According to PET-OMat-S (machine-learned potential), CaLiAl (P-62m) (remark: doubtful: it relaxed to a cell whose proportions differ from the given one's by over 8%) has a volume per atom of 25.1 A^3/atom. According to HSE06, Ba2RuAlO6 (Fm-3m) (remark: not the ground state) has a heat of formation of -2.33 eV atom⁻¹. At the PBEsol level, LaSn2 (P-3m1) (constrained to the SrSn2 lattice) shows a DOS near E_F (about ±0.2 eV) of 1.095 states/eV per atom, a mean Fermi velocity ⟨v_F⟩ of 4.122 10⁵ m/s, a ħω_p (directional average) of 4.569 eV, an ω_p (basal plane) of 4.707 eV, an ω_p ∥ c of 4.278 eV and a ⟨ρλ⟩ (orientational average) of 12.08 10⁻¹⁶ Ω m². According to vdW-DF-cx, HfGeO4 (Cmmm) (+1% biaxial strain in the (001) plane) has a volume per atom of 11.1 A^3/atom. Experiment gives unstrained HfGeO4 (I41/a) a volume of 10.34 Å³/atom (diffraction). At the HSEsol level, La3YNi4 (Cm) shows a volume per atom of 21.2 A^3/atom. According to PBEsol, Cd2Si2PSbAs2 (C2) (uniaxial strain ε = +1% along [010]) (remark: without LO-TO splitting) has a highest optical phonon frequency at Γ of 445 cm⁻¹. At the TPSS level, MgTaZn2 (Fm-3m) shows a DOS near E_F (about ±0.2 eV) of 0.893 states/eV per atom and a mean Fermi velocity ⟨v_F⟩ of 3.202 10⁵ m/s. At the HSE06+D3(BJ) level, C5H3ClN2O2 (P1) (at 4 GPa) (remark: without LO-TO splitting) shows a highest optical phonon frequency at Γ of 3281 cm⁻¹. According to AM05, Sr5Se4Te (Immm) has a volume per atom of 31.5 A^3/atom. According to r²SCAN, Mg2AsN3 (Cmc21) has a calculated E_g^dir of 3.432 eV. At the SevenNet-0 (machine-learned potential) level, Zr2NiGe (P21/m) (remark: doubtful: it relaxed to a cell whose proportions differ from the given one's by over 8%) shows a volume per atom of 18.1 A^3/atom. According to r²SCAN+D3(BJ), MgLu2SnO6 (R-3) (constrained to the MgLa2SnO6 lattice) has a static dielectric constant ε_0 of 15.4.